Calculated properties

Crystal & Space group & System & Method & Result & experimental value \\
\hline
Co-Be compound Co$_{4}$Be & Ibam & - & a learned potential, on a structure that the potential relaxed and DFT didn't & V$_{MLIP}$ (MLIP-relaxed geometry, not DFT-relaxed) 10.14 Å³/atom; formation energy from a machine-learning potential on its own relaxed structure without DFT relaxation 0.007 eV per atom; energy relative to competing phases from a machine-learning potential, on a geometry optimized with the potential but not with DFT 118 meV per atom & - \\
strontium iron oxide Sr$_{4}$Fe$_{2}$O$_{7}$ & C2/m & - & DFT-r2SCAN & max. atomic moment 3.54 μB; magnetization 0.00 T; ferromagnetic stabilization energy relative to the lowest competing magnetic order -328 meV per magnetic atom & - \\
PbBeO$_{4}$H$_{4}$ & P2$_{1}$ & - & r2SCAN+rVV10 & ρ$_{calc}$ 5.27 g/cm^3; energy relative to the most stable decomposition products 32 meV per atom; E$_{coh}$ per atom 4.25 eV per atom & - \\
Li-Sc-Ni-Pb compound Li$_{3}$Sc$_{3}$Ni$_{2}$Pb$_{3}$ & P3m1 & - & DFT-r2SCAN & magnetization M 0.00 μB per atom & - \\
Li4Ti3Cl8 & R3m & no spin & DFT-r2SCAN & compression modulus 41 GPa & - \\
monoclinic Ba2FeSnO6 & Cm & - & DFT-r2SCAN & volume 14.1 Å³/atom & - \\
ordered Zr$_{0.2}$Ti$_{0.8}$N & C2/m & - & DFT-PBE & ρ$_{calc}$ 5.78 g/cm^3; energy relative to the most stable decomposition products 33 meV per atom; E$_{coh}$ per atom 7.06 eV per atom; DOS(E$_{F}$) 0.43 per eV per atom & - \\
BeCsSF & P-6m2 & - & DFT-HSE06 & volume 26.3 Å³/atom & - \\
rubidium strontium bromide RbSrBr$_{3}$ & R3c & - & DFT-r2SCAN & magnetization M 0.00 μB per atom & - \\
vanadium lead sulfide V$_{2}$Pb$_{15}$S$_{3}$ & P-3m1 & - & DFT-PBEsol & ρ$_{calc}$ 10.35 g/cm^3; DOS(E$_{F}$) 0.66 per eV per atom & - \\
Cs$_{2}$SbICl$_{5}$ & P4/mmm & - & HSEsol & ΔH$_{f}$ -1.41 eV per atom & - \\
potassium manganese oxide KMn$_{3}$O$_{6}$ & Cmcm & - & DFT-PBE & magnetization M 1.00 μB per atom & - \\
cesium sodium telluride Cs$_{3}$NaTe & Pnma & spin-unpolarized & DFT-PBE & ΔH$_{f}$ -0.54 eV per atom & - \\
potassium sodium bismuth arsenide KNaBiAs & P2$_{1}$/c & - & r2SCAN+rVV10 & ρ$_{calc}$ 4.55 g/cm^3; energy relative to the most stable decomposition products 41 meV per atom; E$_{coh}$ per atom 2.37 eV per atom & - \\
Mn$_{2}$Na$_{2}$Si$_{2}$O$_{7}$ & C2 & - & DFT-PBEsol & magnetization M 0.00 μB per atom & - \\
Fe4Pt & R-3m & - & DFT-PBE & max. atomic moment 2.76 μB; magnetization 2.07 T; unsigned degree of spin polarisation at E$_{F}$ 55 %; ferromagnetic stabilization energy relative to the lowest competing magnetic order 67 meV per magnetic atom & - \\
silver gold indium selenide Ag$_{3}$Au$_{2}$InSe$_{4}$ & P2$_{1}$ & - & r2SCAN+rVV10 & ΔH$_{f}$ -0.19 eV per atom & - \\
YOCl & I4/mmm & - & optB86b-vdW & volume 21.1 Å³/atom & YOCl (P4/nmm): volume 16.75 Å³/atom (diffraction) \\
orthorhombic PbN2S2 & P212121 & - & r2SCAN+rVV10 & volume 19.6 Å³/atom & - \\
Sr2Mn3O8 & C2/m & - & r2SCAN+U & energy relative to the most stable decomposition products 9 meV per atom & - \\
trigonal MoTl$_{2}$O$_{4}$ & - & - & DFT-HSE06 & computed minimum direct band gap 4.25 eV & - \\
Ba3FeO4 & R-3c & - & r2SCAN+U & volume 18.8 Å³/atom & - \\
Mn-Cu-Al compound Mn$_{4}$CuAl$_{3}$ & I4/mmm & - & DFT-r2SCAN & ρ$_{calc}$ 5.64 g/cm^3; energy relative to the most stable decomposition products 53 meV per atom; E$_{coh}$ per atom 3.66 eV per atom; DOS(E$_{F}$) 0.56 per eV per atom & - \\
ordered Na$_{0.5}$Li$_{0.5}$TaO$_{3}$ & Pmn2$_{1}$ & - & DFT-r2SCAN & magnetization M 0.00 μB per atom & - \\
TiNi4Si & Pmn21 & - & DFT-r2SCAN & ρ$_{calc}$ 7.65 g/cm^3; energy relative to the most stable decomposition products 86 meV per atom; E$_{coh}$ per atom 5.14 eV per atom; DOS(E$_{F}$) 0.48 per eV per atom & - \\
rhodium cadmium boride Rh$_{3}$CdB & Pm-3m & - & DFT-PBE & volume 14.2 Å³/atom & - \\
Lu2YO3F3 & P-3m1 & - & DD-r2SCANH with spin-orbit coupling & offset of the lowest direct gap above the band gap computed with DD-r²SCANH 0.00 eV & - \\
lithium aluminum telluride LiAlTe$_{2}$ & Cc & - & DFT-r2SCAN & r2SCAN electronic dielectric constant 5.59 & - \\
Pb2InBr5 & I4/mcm & gap: HSE06, wavelength: 589, thickness: 500 & an independent-particle absorption spectrum (r2SCAN+rVV10, shifted to HSE06's gap) & ν$_{d}$ 11.8 & - \\
strontium lead copper oxide SrPbCu$_{4}$O$_{4}$ & C2 & spin-unpolarized & DFT-r2SCAN & ΔH$_{f}$ -1.15 eV per atom & - \\
SbSeI & Pnma & - & r2SCAN+D4 & volume 32.5 Å³/atom & volume 31.15 Å³/atom (diffraction) \\
thallium mercury palladium fluoride Tl$_{2}$HgPdF$_{6}$ & Fm-3m & - & DFT-r2SCAN & ρ$_{calc}$ 8.00 g/cm^3; E$_{coh}$ per atom 3.08 eV per atom & - \\